compound  symmetry  case  expt.  theory  remark  result
AlInSb₂  P3m1, #156  -  -  PBEsol  -  calculated minimum direct band gap 0.450 eV
Co₄Mn₂SiSb  R-3m, #166  -  -  rVV10  -  net spin moment 1.4 μB/atom
W2S3Se  P-3m1  -  -  PBE+D3(BJ)  -  unit-cell edge length a 3.184 angstrom; cell length c 24.62 angstrom; calculated density 8.340 g cm⁻³; average nearest-neighbor distance 2.430 angstrom; minimum distance from Se to its nearest neighbors 2.524 angstrom; longest Se bond length in the first coordination shell 2.524 angstrom
2H-silicon carbide  -  -1% uniaxial strain along [0001]  unstrained SiC (P63mc): volume 10.34 Å³/atom (diffraction)  PBE  -  atomic volume 10 Å³/atom
AlGa₂BN₄  P3m1, #156  at 8 GPa  -  LDA  -  calculated band gap 3.3 eV
BiNbLi₂O₆  R-3, #148  -3% biaxial strain in the (11-20) plane, other dimensions held  -  PBEsol  -  lowest zone-center optical phonon frequency (negative if imaginary) 96.26 cm⁻¹
barium carbide  C2/c, #15  -  BaC2 (tetragonal, I4/mmm): density 3.895 g/cm³ (X-ray)  PBE  -  calculated density 3.777 g cm⁻³; average nearest-neighbor distance 1.833 angstrom; unit-cell edge length a 7.652 angstrom; cell parameter along the b axis 4.739 angstrom; cell length c 8.354 angstrom; ∠(a, c) of the conventional cell 110.5 °
V₂HfN₃  P-3m1, #164  -  -  vdW-DF-cx  doubtful: it includes the strain energy of another functional's geometry  formation energy from the elements -1.6 eV per atom
Ga₄Te₃S  P3m1, #156  -1% biaxial strain in the (0001) plane  -  PBE+D3(BJ)  -  unit-cell edge length a 3.934 angstrom; cell length c 16.35 angstrom; calculated density 5.258 g cm⁻³; average nearest-neighbor distance 2.516 angstrom; minimum distance from Te to its nearest neighbors 2.637 angstrom; longest Te bond length in the first coordination shell 2.643 angstrom
InGaNSb  R3m, #160  -  -  LDA  doubtful  average v_F 11.11 10⁵ m/s
Pb₄C₃Ge  P3m1, #156  -  -  vdW-DF-cx  -  formation energy from the elements 1.3 eV per atom
Sn₂ZrS₃Se₃  -  two-dimensional (2D) nanosheet, on the lattice of TiSn2S3Se3  -  r2SCAN  -  average nearest-neighbor distance 2.580 angstrom; z_max − z_min of the atomic positions 3.045 angstrom; mean bond length between the Zr site and its 3 nearest neighbours 2.511 angstrom
MoNbS₄  -  two-dimensional (2D) nanosheet, +2% uniaxial strain in its plane, at right angles to a shortest lattice vector  -  PBEsol  -  electron work function 6.1 eV
Co₂Sc  Fd-3m, #227  -  -  WC  -  density of states N(E) averaged over approximately E_F ± 0.2 eV 1.320 states/eV per atom; spin polarisation in the vicinity of the Fermi level -24.49 %; largest atomic spin magnetic moment 0.614 Bohr magnetons
InAgAu  F-43m, #216  -  -  PBEsol  -  lowest zone-center optical phonon frequency (negative if imaginary) 117.2 cm⁻¹
WMoSSe3  Cm  -  -  PBE+D3(BJ)  -  calculated band gap 0.8 eV
In₂SeS  -  two-dimensional (2D) nanosheet, -1.2% biaxial strain in its plane  -  PBEsol  doubtful  electron affinity 4.4 eV
NaLiSO  P3m1  -  -  PBE0  -  calculated minimum direct band gap 2.190 eV
HfSnSi₂O₈  Imm2, #44  on the lattice of SnGeSi2O8  -  mBJ  -  hole eff. mass (directional harmonic avg.) 1.711 m_0
L11 NiCu  R-3m  -  -  PBE  -  net spin moment 0.1 μB/atom
SnZnTi₄C₂  P-6m2, #187  -  -  PBE  -  calculated density 5.719 g cm⁻³; average nearest-neighbor distance 2.327 angstrom; unit-cell edge length a 3.122 angstrom; cell length c 13.75 angstrom; mean bond length between the Sn site and its 6 nearest neighbours 2.972 angstrom
Si₃As₃N  P6₃/m, #176  +3% biaxial strain in the (0001) plane, other dimensions held  -  PBEsol  -  strain energy 17.67 meV per atom; average of the two in-plane principal stresses (tension taken as positive) 4.491 GPa
ZrNbO4  P21  -  -  PBEsol  doubtful  density of states N(E) averaged over approximately E_F ± 0.4 eV 0.403 states/eV per atom
AlAuEu  Pnma, #62  -  -  PBE+U  -  unit-cell edge length a 7.606 angstrom; cell parameter along the b axis 4.692 angstrom; cell length c 7.856 angstrom